Calculated properties

* demicheleite-(I) (bismuth sulfide iodide), (010) face, thickness t = 4.2 Å: PBE+D3 theoretical E$_{g}$ (direct) 2.272 eV [experiment: bulk BiSI (Pnma): smallest direct gap 1.63 eV (room-temperature photoluminescence peak)]
* Al$_{4}$P$_{2}$AsSb [Cm, #8]: hybrid DFT (HSE06) theoretical E$_{g}$ (direct) 1.606 eV
* portlandite (CaH$_{2}$O$_{2}$), 2D form, thickness of 3 layers: PBE+D3(BJ) theoretical E$_{g}$ (direct) 3.725 eV
* AgInGe$_{2}$O$_{6}$ [R$\bar{3}$, #148], (11$\bar{2}$0) face, thickness t = 10.4 Å: PBE+D3(BJ) theoretical E$_{g}$ (direct) 1.317 eV
* MgCd3Te4 [R3m], (11-20) surface, 9.2 Å film: DFT (LDA) theoretical E$_{g}$ (direct) 1.747 eV
* Cd2SeTe [P3m1], (11-20) surface, 11.0 Å film: DFT (LDA) theoretical E$_{g}$ (direct) 1.180 eV
* indium(III) nitride (InN) [F$\bar{4}$3m, #216], (110) face, thickness t = 5.4 Å: PBE+rVV10L theoretical E$_{g}$ (direct) 0.723 eV [experiment: bulk InN (zincblende, F-43m): band gap 0.61 eV (direct)]
* CdZnSe2 [R3m]: HSE06@PBE theoretical E$_{g}$ (direct) 1.516 eV [experiment: CdZnSe2 (alloy, F-43m): band gap 2.1 eV (experimental value quoted from Adachi's 2009 compilation)]
* Na$_{2}$ZnSnO$_{4}$ [C2/m, #12]: HSE06@PBE theoretical E$_{g}$ (direct) 3.538 eV
* CdI2-type magnesium diiodide [P$\bar{3}$m1, #164], 2D form, thickness of 4 layers: HSE06@PBE theoretical E$_{g}$ (direct) 4.853 eV
* ZrSSe [C2/m, #12], 2D form, number of layers: 1: rev-vdW-DF2 theoretical E$_{g}$ (direct) 0.739 eV
* zinc-blende GaAs [F-43m], (110) surface, 22.0 Å film: DFT (LDA) theoretical E$_{g}$ (direct) 0.647 eV [experiment: bulk GaAs (sphalerite, F-43m): band gap 1.43 eV (at Γ)]
* CdHgSTe [R3m, #160], (11$\bar{2}$0) face, thickness t = 6.7 Å: DFT (PBE) theoretical E$_{g}$ (direct) 0.985 eV
* ordered Mg$_{0.75}$Zn$_{0.25}$O, film with its surfaces parallel to the (100) planes, ~8 Å thick: DFT (PBE) theoretical E$_{g}$ (direct) 2.710 eV
* ordered Si$_{0.5}$Ge$_{0.5}$ [Pnma, #62]: AM05 theoretical E$_{g}$ (direct) 0.201 eV
* ordered Mg$_{0.5}$Zn$_{0.5}$Te [R3m, #160], (11$\bar{2}$0) face, thickness t = 6.6 Å: HSE06@PBE theoretical E$_{g}$ (direct) 2.834 eV
* MgZn2S2Se [P3m1], (11-20) surface, 5.9 Å film: PBE0@PBE theoretical E$_{g}$ (direct) 4.321 eV
* ordered Si$_{0.5}$Ge$_{0.5}$O$_{2}$ [Cmmm, #65], (100) face, thickness t = 6.1 Å: revPBE theoretical E$_{g}$ (direct) 3.017 eV
* zinc-blende gallium(III) phosphide, (110) face, thickness t = 5.8 Å: PBEsol+D3 theoretical E$_{g}$ (direct) 0.819 eV [experiment: bulk GaP (F-43m): smallest direct gap 2.89 eV]
* boron nitride (BN) [Fmm2, #42], 2D form, thickness of 4 layers: HSE06@PBE theoretical E$_{g}$ (direct) 5.435 eV [experiment: BN (hexagonal (h-BN), P63/mmc): smallest direct gap 6.45 eV (film, doped, 300 K, photocurrent excitation spectroscopy)]
* arsenic(III) selenide (As$_{2}$Se$_{3}$) [R$\bar{3}$m, #166], 2D form, thickness of 2 layers: r²SCAN+rVV10 theoretical E$_{g}$ (direct) 0.687 eV [experiment: bulk As2Se3 (phase not stated): smallest direct gap 2.0 eV (single crystal, 300 K, optical absorption)]
* 4H-carborundum, (10$\bar{1}$0) face, 8.1 Å film with H-terminated surfaces: HSE06@PBE theoretical E$_{g}$ (direct) 3.767 eV [experiment: bulk SiC (3C, F-43m): smallest direct gap 6.0 eV (298 K)]
* BiSb$_{3}$Se$_{3}$Te$_{3}$ [Pm, #6]: HSE06@PBE (remark: doubtful: the gap is so narrow that the bands may be crossed or inverted) theoretical E$_{g}$ (direct) 0.135 eV
* HfSn$_{2}$Se$_{6}$ [C2/m, #12]: HSE06@PBE theoretical E$_{g}$ (direct) 1.138 eV